We ran HSE06 on ordered NbSe1.5Te0.5 (space group P-6m2, no. 187) and found that its calculated band gap is 0.00 eV.
When ordered Ge0.25Si0.75 (space group P3m1, no. 156) (at 4 GPa) is calculated with B1WC, the calculated band gap is 1.00 eV.
When V6InSb (space group Pm-3, no. 200) is calculated with HSE06, the calculated band gap is 0.00 eV.
We ran HSE06 on Pb5CdS5Se (space group P3m1) (+2% uniaxial strain along [0001], other dimensions held) and found that its calculated band gap is 1.07 eV.
When SnInBiSe (space group P3m1, no. 156) is calculated with optB86b-vdW, the calculated band gap is 0.00 eV.
We ran HSE12s on Al2Ru (space group Pmmm, no. 47) and found that its calculated band gap is 0.00 eV. Experiment gives Al2Ru (Fddd) a band gap of 0.3 eV (polycrystal, 95% dense, Arrhenius fit of resistivity above 500 K).
We ran LC-ωPBE on Y2GeMoO8 (space group I-4, no. 82) and found that its calculated band gap is 9.80 eV.
When La4Mg3Ga (space group R-3m, no. 166) (at 1 GPa) is calculated with PBEsol, the calculated band gap is 0.00 eV.
We ran vdW-DF3-opt1 on HfAg5 (space group P4/mmm, no. 123) and found that its calculated band gap is 0.00 eV.
We ran OFR2 on Sc2Si (space group P-62m, no. 189) and found that its calculated band gap is 0.00 eV.
When AuGeAs2 (space group C2/m) (+0.75% biaxial strain in the (010) plane) is calculated with HSE06, the calculated band gap is 0.00 eV.
When Si2Te (space group Cmcm) (at 8 GPa) is calculated with rVV10, the calculated band gap is 0.00 eV.
We ran HSE06 on AuSnAs (space group P3m1, no. 156) and found that its calculated band gap is 0.00 eV.
We ran OFR2 on La4Rh4PbSi3 (space group I4mm) and found that its calculated band gap is 0.00 eV.
When CaZn5Te6 (space group P-31m, no. 162) is calculated with HSE12, the calculated band gap is 0.00 eV.
We ran evGW0@r2SCAN on MgCdTeS (space group Pm) and found that its calculated band gap is 2.36 eV.